DFT results

ordered Mg0.5Zn0.5Te (space group R3m), -1% uniaxial deformation along [11-20] | PBEsol | lattice parameter c: 21.89 Å | density: 4.697 g/cm^3 | average nearest-neighbor distance: 2.667 Å | shortest Zn–neighbor distance in the first coordination shell: 2.631 Å | first-shell Zn bond distance (max.): 2.675 Å | strain averaged over the two transverse directions: 0.304 %
B1 N2 Sc1 (space group P-6m2) | rVV10 (remark: doubtful) | lattice parameter c: 6.733 Å
Fe2CoPd intermetallic (space group P4/mmm), +1.6% uniaxial deformation along [100] | PBE | lattice parameter c: 6.671 Å | density: 9.010 g/cm^3 | average nearest-neighbor distance: 2.517 Å | shortest Fe–neighbor distance in the first coordination shell: 2.460 Å | first-shell Fe bond distance (max.): 2.982 Å | strain averaged over the two transverse directions: -0.499 %
dimagnesium silicate (space group P-3m1), -1.5% (10-10) biaxial strain | PBEsol | lattice parameter c: 4.719 Å | density: 3.238 g/cm^3 | average nearest-neighbor distance: 1.763 Å | shortest Mg–neighbor distance in the first coordination shell: 2.029 Å | first-shell Mg bond distance (max.): 2.256 Å | strain component in the direction normal to (10-10): 1.361 % [lab value: Mg2SiO4 (forsterite, Pnma): density 3.27 g/cm³ (single crystal, synthetic, grown from boric acid flux)]
P2 Pb1 Si1 (space group R3m), -1.6% (0001) biaxial strain | PBE+D3(BJ) (remark: doubtful) | lattice parameter c: 25.34 Å
Sr2TiSnO6 (space group I4/m), +1% uniaxial strain along [110] | PBE | lattice parameter c: 8.093 Å | density: 5.572 g/cm^3 | average nearest-neighbor distance: 2.119 Å | shortest Sr–neighbor distance in the first coordination shell: 2.631 Å | first-shell Sr bond distance (max.): 3.102 Å | strain averaged over the two transverse directions: -0.230 %
titanium nickel silicide TiNiSi4 (space group R-3m), -3% uniaxial deformation along [1-100] | PBEsol | lattice parameter c: 22.73 Å | density: 4.241 g/cm^3 | average nearest-neighbor distance: 2.347 Å | shortest Ni–neighbor distance in the first coordination shell: 2.291 Å | first-shell Ni bond distance (max.): 2.339 Å | strain averaged over the two transverse directions: 0.957 %
Sr5In4Al (space group P4/mmm) | PBEsol (remark: doubtful) | lattice parameter c: 19.84 Å
RhCo3 (space group R-3m) | PBEsol (remark: doubtful) | lattice parameter c: 24.39 Å
lutetium orthotantalate (space group P-4m2) | PBE (remark: doubtful) | lattice parameter c: 5.327 Å
α-AgF2 (space group Pbca) | r²SCAN+D3(BJ) (remark: doubtful) | lattice parameter c: 5.571 Å [lab value: a = 5.073, b = 5.529, c = 5.813 Å (diffraction, on the paper's own axes)]
titanium monosulphide (space group P6_3/mmc), -1.5% uniaxial deformation along [11-20] | PBEsol | lattice parameter c: 6.435 Å | density: 4.675 g/cm^3 | average nearest-neighbor distance: 2.444 Å | shortest Ti–neighbor distance in the first coordination shell: 2.444 Å | first-shell Ti bond distance (max.): 2.452 Å | strain averaged over the two transverse directions: 0.404 % [lab value: unstrained TiS (P63/mmc): a = 3.305, c = 6.36 Å; unstrained TiS (hexagonal, P63/mmc): density 4.46 g/cm³ (theoretical density)]